Task: estimate the LDA result for tetragonal Ga1 Mn1 Sn1 in I4mm (remark: not the ground state).
Answer: largest atomic spin magnetic moment 0.000 μ_B

Q: What does r2SCAN give for orthorhombic C1 Ge2 N4 in Aea2 (constrained to the Si2CN4 lattice)?
A: The static ε_r is 7.6.

Task: estimate the r2SCAN result for LaRu2GeP in I4mm (+2% biaxial strain in the (001) plane, other dimensions held) (remark: without LO-TO splitting).
Answer: top zone-centre optical mode 327 cm⁻¹

Q: What does r2SCAN give for orthorhombic Bi1 Co1 S1 in Pmn21 (biaxially strained by +1.5% in the (010) plane)?
A: The DOS within ~0.2 eV of E_F is 0.246 states/eV per atom, the E(ε) − E(0) is 4.686 meV atom⁻¹ and the mean biaxial stress (tension positive) is 2.740 GPa.

Q: What does LDA give for tetragonal F4 Mg1 Rb1 Tl1 in I4mm (biaxially strained by -1.2% in the (001) plane)?
A: The volume per atom is 14.9 Å³ per atom.

Q: What does PBEsol give for La3O4At in P4/mmm?
A: The static ε_r is 17.7.

Q: What does PBEsol give for monoclinic Cd1 Cu2 Se1 Sn1 Te3 in Cm (under uniaxial strain of -3% in the [010] direction)?
A: The DOS within ~0.2 eV of E_F is 0.074 states/eV per atom, the E(ε) − E(0) is 4.728 meV atom⁻¹ and the applied uniaxial stress (σ > 0 for tension) is -1.776 GPa.

Q: What does r2SCAN give for tetragonal Ge1 Ni1 Pd1 in P4/nmm (under uniaxial strain of -1% in the [001] direction)?
A: The ρ_ab (phonon-limited, 300 K) is 10.91 μΩ-cm, the phonon-limited resistivity along the c axis at 300 K is 11.94 μΩ-cm, the total EPC strength λ is 0.119 and the mean free path l_e of conduction electrons at 300 K is 25.14 nm.

Q: What does HSE06 give for trigonal Cl6 Pb1 Rb2 in P-3m1?
A: The computed smallest valence-to-conduction band gap at the same k-point is 2.654 eV.

Q: What does rVV10 give for trigonal Sn1 Ta1 Te6 Zr1 in P3m1?
A: The volume per atom is 31.1 Å³ per atom.

Q: What does PBE0 give for ilmenite-type CaPbO3?
A: The lowest zone-center optical phonon frequency (negative if imaginary) is 104.7 cm⁻¹.

Task: estimate the PBEsol result for MgZn3O4 in P-4m2 (+3% biaxial strain in the (001) plane).
Answer: lowest zone-center optical phonon frequency (negative if imaginary) 110.8 cm⁻¹, orientation-averaged phonon thermal conductivity at 300 K 28.04 W m⁻¹ K⁻¹, basal-plane (⊥ c) lattice thermal conductivity at T = 300 K 30.75 W m⁻¹ K⁻¹, c-axis lattice thermal conductivity at 300 K 22.60 W m⁻¹ K⁻¹ and κ_l,avg (300 K, no isotope scattering) 30.02 W m⁻¹ K⁻¹

Task: estimate the HSE06 result for tetragonal Cu1 Zn1 Zr4 in P4/mmm (constrained to the Ti4CuZn lattice).
Answer: lowest zone-center optical phonon frequency (negative if imaginary) 100.5 cm⁻¹

Task: estimate the MACE-MPA-0 (machine-learned potential) result for trigonal Ba1 Hf1 O9 Sn2 Sr2 in P3m1.
Answer: volume per atom 14.2 Å³ per atom

Q: What does PBEsol give for PtSi in C2/m?
A: The DOS within ~0.2 eV of E_F is 0.297 states/eV per atom, the average electron speed at the Fermi level is 10.70 10⁵ m/s, the Hill-averaged shear modulus G_H is 27.29 GPa, the E_Hill is 77.96 GPa, the ν_H is 0.428 and the longitudinal sound velocity v_l (polycrystalline) is 4.328 km/s.

Q: What does N12 give for orthorhombic As1 Cd1 P1 Sn1 in I212121 (under biaxial strain of +2% in the (100) plane, other dimensions fixed)?
A: The lowest zone-center optical phonon frequency (negative if imaginary) is 56.90 cm⁻¹.

Q: What does PBEsol give for LiCuH in P4/mmm (on the lattice of LiPdH)?
A: The DOS within ~0.2 eV of E_F is 0.239 states/eV per atom, the average electron speed at the Fermi level is 8.451 10⁵ m/s, the ħω_p (directional average) is 6.910 eV, the unscreened plasma energy in the basal plane is 7.304 eV, the unscreened plasma frequency along c is 6.045 eV and the bulk resistivity × MFP, directional mean is 9.193 10⁻¹⁶ Ω m².

Q: What does LDA give for RbTl2InBr4 in P2/m (remark: doubtful: it includes the strain energy of another functional's geometry)?
A: The formation enthalpy is -1.21 eV per atom.

Task: estimate the r2SCAN result for cubic ordered FrBa0.5Sr0.5F3 in Fm-3m (biaxially strained by +1% in the (111) plane).
Answer: volume per atom 24.1 Å³ per atom

Q: What does r2SCAN+rVV10 give for tetragonal Cu1 Sb1 Sn1 in P4/nmm?
A: The computed band-gap energy is 0.00 eV.

Task: estimate the PBEsol result for hexagonal ordered Fr3SeI0.5Br0.5 in P-6m2 (under biaxial strain of +2% in the (0001) plane, other dimensions fixed).
Answer: lowest zone-center optical phonon frequency (negative if imaginary) -35.39 cm⁻¹, mean electronic dielectric constant ε_∞ 3.515 and n_avg (long-wavelength limit, mean over directions) 1.875

Q: What does SCAN+rVV10 give for Cs2TlCl3 in Immm (-1.5% biaxial strain in the (001) plane)?
A: The volume per atom is 37.5 Å³ per atom.

Q: What does TASK give for CoCu2In in P4/mmm (on the lattice of PdCu2In)?
A: The DOS within ~0.2 eV of E_F is 0.286 states/eV per atom, the average electron speed at the Fermi level is 7.205 10⁵ m/s, the spin polarization around the Fermi energy is -6.72 % and the largest atomic spin magnetic moment is 1.983 μ_B.

Task: estimate the r2SCANh+SOC result for LiTl4F5 in I4/m.
Answer: computed band-gap energy 3.27 eV

Q: What does vdW-DF2 give for trigonal B2 F2 O3 Sn1 in P31m?
A: The formation enthalpy is -2.58 eV per atom.

Q: What does optPBE-vdW give for tetragonal Cu2 La1 Y1 in P4/mmm?
A: The volume per atom is 22.9 Å³ per atom.

Q: What does r2SCAN+SOC give for monoclinic Hf1 Si2 W1 in P21/m?
A: The volume per atom is 15.5 Å³ per atom.

Q: What does LDA give for tetragonal Co1 Pd3 in P4/mmm (under biaxial strain of +2% in the (001) plane, other dimensions fixed) (remark: doubtful)?
A: The E(ε) − E(0) is 15.13 meV atom⁻¹.

Q: What does r2SCAN+rVV10 give for tetragonal Au1 Ba2 Co1 N1 in P4/mmm?
A: The formation enthalpy is -0.59 eV per atom.

Task: estimate the PET-OMat-S (machine-learned potential) result for orthorhombic Ge1 O2 in Ima2 (under uniaxial strain of +2% in the [100] direction).
Answer: volume per atom 19.8 Å³ per atom
In the lab, unstrained Ge1 O2 (P42/mnm) shows a volume of 9.26 Å³/atom (diffraction).

Task: estimate the LDA result for tetragonal Al1 Ba2 in I4/mmm (remark: doubtful: it relaxed to a cell whose proportions differ from the given one's by over 8%).
Answer: computed band-gap energy 0.00 eV

Q: What does WC give for wurtzite ZnTe in P63mc (+1.2% shear strain between [11-20] and [0001])?
A: The E(ε) − E(0) is 0.244 meV atom⁻¹ and the shear stress component is 0.235 GPa.